DFT results

## KIO3 (space group R3c), rubidium-on-potassium substitution, 1 out of 6
DFT (PBEsol) results
substitution energy: -0.02 eV

## TaSnTiSe6 (space group P3m1), lead-on-tin substitution, 1 out of 4
vdW-DF3-opt1 results
remark: doubtful: it includes the strain energy of another functional's geometry
substitution energy: 1.23 eV

## Al4Zr2C5 (space group R-3m)
DFT (PBEsol) results
DOS within ~0.4 eV of EF: 0.173 states/eV per atom

## Pt4Hf3Si4 (space group C2/m), antimony-on-silicon substitution (next to 3 Hf and 6 Pt), 1 out of 12
hybrid DFT (HSE06) results
DOS within ~0.4 eV of EF: 0.238 states/eV per atom

## ZnHg3Cd2Se6 (space group P3m1), sulfur-on-selenium substitution (next to 1 Cd and 3 Hg), 1 out of 24
PBE0 results
calculated largest energy gap near the Fermi level: 1.211 eV
calculated HOMO-LUMO energy gap ΔEHL: 1.211 eV

## HgMnK2Cl6 (110) (space group P-1), 14.4 Å thick layer
GAM results
remark: not the ground state; doubtful: it includes the strain energy of another functional's geometry
surface formation energy: -0.01 J m-2

## SnAu2Ba (space group P63/mmc), lead-on-tin substitution, 1 out of 8
r2SCAN+SOC results
remark: doubtful: it includes the strain energy of another functional's geometry
substitution energy: 0.40 eV

## NiGeP3 (space group Cc), neutral B interstitial, 30-atom cell, from the pure elements
r2SCAN+rVV10 results
E_form: 2.21 eV

## Ge2Si (space group Pmm2), aluminum-on-silicon substitution (site 1 of 4), 1 out of 16
hybrid DFT (HSE06) results
remark: doubtful: it includes the strain energy of another functional's geometry
substitution energy: 0.58 eV

## Ge6TeSe3S2 (space group P1)
DFT (PBEsol) results
ρ: 5.467 g/cm³
nearest-neighbor distance averaged over all atoms: 2.573 angstrom
cell length a: 6.777 angstrom
lattice constant b: 6.805 angstrom
unit cell dimension c: 6.838 angstrom
mean Se–neighbor distance (6 nearest neighbors): 2.808 angstrom

## ZnK2O2 (space group Ibam), rubidium-on-potassium substitution, 1 out of 12
hybrid DFT (HSE06) results
calculated largest energy gap near the Fermi level: 3.603 eV
calculated HOMO-LUMO energy gap ΔEHL: 3.603 eV

## AlIn3P2As2 (space group P3m1), neutral aluminum self-interstitial, pure-element reservoirs, 32-atom supercell
hybrid DFT (HSE06) results
remark: doubtful: it includes the strain energy of another functional's geometry
E_form: 2.51 eV

## AgSr2Ge2 (001) (space group C2/m), 9.8 Å thick layer
DFT (PBEsol) results
vacuum work function: 2.94 eV

## Ta3Pt (space group Pm-3n), Pd substituting for Pt, 1 in 8
DFT (PBEsol) results
DOS within ~0.4 eV of EF: 0.994 states/eV per atom

## SnZrHf2S8 (space group C2/m), free-standing 2D crystal, 2L
BEEF-vdW results
electron affinity (EA): 5.81 eV

## SrRuO3 (space group I4/mcm), Al substituting for Ru, 25% Al
DFT-LDA results
DOS within ~0.4 eV of EF: 0.519 states/eV per atom
spin polarisation in the vicinity of the Fermi level: -1.59 %
total magnetization of the cell: 4.502 μ_B
maximum spin magnetic moment on a single atom: 0.978 μ_B

## In2Te3 (space group R-3c)
DFT (PBEsol) results
remark: doubtful
DOS within ~0.4 eV of EF: 0.273 states/eV per atom

## IrW, thin (110)-oriented layer, thickness of about 8 Å, with substitution of the outermost Ir by Al
hybrid DFT (HSE06) results
calculated energy gap: 0.00 eV

## ordered Hg0.75Zn0.25Te (space group Amm2)
DFT-LDA results
calculated HOMO-LUMO energy gap ΔEHL: 0.000 eV

## InRh2Mg (space group Cmcm)
SCAN+rVV10 results
DOS within ~0.4 eV of EF: 0.325 states/eV per atom

## Rh2LaB2N (space group I4/mmm), sulfur-on-nitrogen substitution, 1 out of 5
HISS results
DOS within ~0.4 eV of EF: 0.115 states/eV per atom

## Ni5Pt (110) (space group P4/mmm), 7.3 Å thick layer
DFT (r2SCAN) results
nearest-neighbor distance averaged over all atoms: 2.403 angstrom
extent of the slab's atomic coordinates along the surface normal: 5.754 angstrom
minimum atomic pair distance r_min: 2.346 angstrom

## In2Ba3As3P (space group Cm)
DFT (r2SCAN) results
volume: 31.5 Å³ per atom

## Sr2PdAg3Sb4 (space group P-4m2), Ni substituting for Ag (5-fold site), 16.7% Ni
N12 results
DOS within ~0.4 eV of EF: 0.383 states/eV per atom

## Al2RhZr6 (space group P-62m), neutral hydrogen at an interstitial site, 27 atoms/cell
DFT (r2SCAN) results
DOS within ~0.4 eV of EF: 0.896 states/eV per atom

## NiPtCo2 (100) (space group I4/mmm), 5.4 Å thick layer
DFT (r2SCAN) results
surface formation energy: 2.32 J m-2

## Ni7Ge2Si (100) (space group I4/mmm), 5.4 Å thick layer
DFT (r2SCAN) results
vacuum work function: 4.62 eV

## SnIr2 (space group Pnma)
vdW-DF3-opt2 results
DOS within ~0.4 eV of EF: 0.560 states/eV per atom

## spinel Ga2ZnO4, sodium-on-zinc substitution, 1 out of 8
DFT (r2SCAN) results
substitution energy: 2.45 eV

## L12 Pt3Mn (space group Pm-3m), silicon-on-manganese substitution, 1 out of 8
DFT (PBEsol) results
DOS within ~0.4 eV of EF: 0.753 states/eV per atom
spin polarisation in the vicinity of the Fermi level: 31.72 %
total magnetization of the cell: 29.44 μ_B
maximum spin magnetic moment on a single atom: 3.759 μ_B

## K4RuN6O12 (space group R-3)
DFT (r2SCAN) results
cell length a: 7.413 angstrom
unit cell dimension c: 22.35 angstrom
measured: a = 7.567, c = 22.206 Å (diffraction)

## Y3NdS6 (space group P21/m)
DFT (PBEsol) results
cell length a: 10.92 angstrom
lattice constant b: 3.934 angstrom
unit cell dimension c: 11.20 angstrom
ρ: 4.399 g/cm³
nearest-neighbor distance averaged over all atoms: 2.707 angstrom
cell angle beta (conventional cell): 108.7 degrees